DFT results

With r2SCAN0, we obtain for a 2D form of manganese(II) bromide (biaxial strain ε_∥ = +1.5%) a net magnetization of 1.7 μB per atom.

With PW91, we obtain for RuCo (Pm-3m) a net magnetization of 0.8 μB per atom.

With AM05, we obtain for tetragonal Zn2TiMnO6 (No. 123) (remark: not the ground state) a net magnetization of 0.3 μB per atom.

Calculations on orthorhombic manganese disulfide (No. 58) with DFT (LDA) (remark: not the ground state) yield a net magnetization of 0.3 μB per atom.

With DFT-r2SCAN, we obtain for monoclinic AlBiFe2O6 (No. 12) (in the ScBiFe2O6 lattice) a net magnetization of 0.8 μB per atom.

With DFT-PBE, we obtain for hexagonal CoAg3 (No. 187) (+2% (0001) biaxial strain) a net magnetization of 0.5 μB per atom.

With DFT-PBEsol, we obtain for Ni3Ag (Cmmm) a net magnetization of 0.4 μB per atom.

Calculations on siderite (iron carbonate) (No. 167) (opposite spins on successive (0001) layers) with DFT-r2SCAN yield a net magnetization of 0.0 μB per atom.

Calculations on tetragonal manganese(II) chloride (No. 137) with DFT (LDA) (remark: not the ground state) yield a net magnetization of 1.7 μB per atom.

With DFT-r2SCAN, we obtain for trigonal CoAg2Cu5 (No. 156) (uniaxial strain ∥ [1-100]: -2.25%) a net magnetization of 0.2 μB per atom.

With WC, we obtain for orthorhombic CrAl2N3 (No. 59) (remark: not the ground state) a net magnetization of 0.4 μB per atom.

Calculations on MnTe (P63/mmc) with DFT-HSE06 (remark: not the ground state) yield a net magnetization of 2.3 μB per atom.

With DFT-PBE, we obtain for orthorhombic V5B4C2 (No. 65) a net magnetization of 0.0 μB per atom.

With PBEsol+U, we obtain for CdFe2O4 (I41/amd) (+2% biaxial strain in the (001) plane) a net magnetization of 0.0 μB per atom.

Calculations on hexagonal MoPI (No. 187) with RPBE yield a net magnetization of 0.3 μB per atom.

With DFT-r2SCAN, we obtain for orthorhombic iron oxyfluoride (No. 31) a net magnetization of 0.0 μB per atom.

With DFT-PBE, we obtain for orthorhombic CaCo3Si6 (No. 63) a net magnetization of 0.0 μB per atom.

With TPSS, we obtain for monoclinic VPtS4 (No. 10) (P = 6 GPa) a net magnetization of 0.2 μB per atom.

As measured, LaMnSi2 (Cmcm) has a net moment of 0.45 μB/atom (extrapolated to infinite field, at 4.2 K, by magnetic measurements, on a polycrystal). Calculations on orthorhombic LaMnSi2 (No. 63) (-3% biaxial strain in (100), no Poisson relaxation) with DFT-PBEsol yield a net magnetization of 0.4 μB per atom.

Calculations on spinel CuV2S4 (-1% (110) biaxial strain) with DFT-PBEsol yield a net magnetization of 0.4 μB per atom.

With DFT-PBEsol, we obtain for LiVH4 (I41md) (remark: not the ground state) a net magnetization of 0.3 μB per atom.

With DFT-r2SCAN, we obtain for Fe2SeO6 (P321) a net magnetization of 0.0 μB per atom.

With DFT-PBE, we obtain for trigonal CoNiCu2 (No. 156) (-3% biaxial strain in (0001), no Poisson relaxation) a net magnetization of 0.5 μB per atom.

Measurements on unstrained FePt (P4/mmm) find a saturation moment per atom of 1.7 μB (magnetization). With DFT-PBEsol, we obtain for cubic iron platinum (No. 221) (in the FeCo lattice) a net magnetization of 1.4 μB per atom.

With r2SCAN+rVV10, we obtain for hexagonal WReSe4 (No. 187) a net magnetization of 0.2 μB per atom.

Calculations on monoclinic Na2VAlO4 (No. 12) (FM state) with HSE03 yield a net magnetization of 0.2 μB per atom.

In the lab, EuAu5 (P6/mmm) shows a saturation moment per atom of 1.167 μB (single crystal, 2 K, saturation magnetisation). With DFT-PBEsol, we obtain for EuAu5 (P6/mmm) a net magnetization of 1.2 μB per atom.

Calculations on orthorhombic VAsH (No. 65) with DFT-r2SCAN (remark: not the ground state) yield a net magnetization of 0.2 μB per atom.

Measurements on Fe3Al (Fm-3m) find a saturation moment per atom of 1.3 μB. With AM05, we obtain for D03 triiron aluminide a net magnetization of 1.5 μB per atom.

With SCAN, we obtain for CrP2 (P6/mmm) (remark: not the ground state) a net magnetization of 1.0 μB per atom.

With DFT-PBE, we obtain for alpha-sodium iridate (uniaxial strain ∥ [010]: +2.4%) a net magnetization of 0.2 μB per atom.

Calculations on CoIO4 (Pnma) with PBE+U yield a net magnetization of 0.0 μB per atom.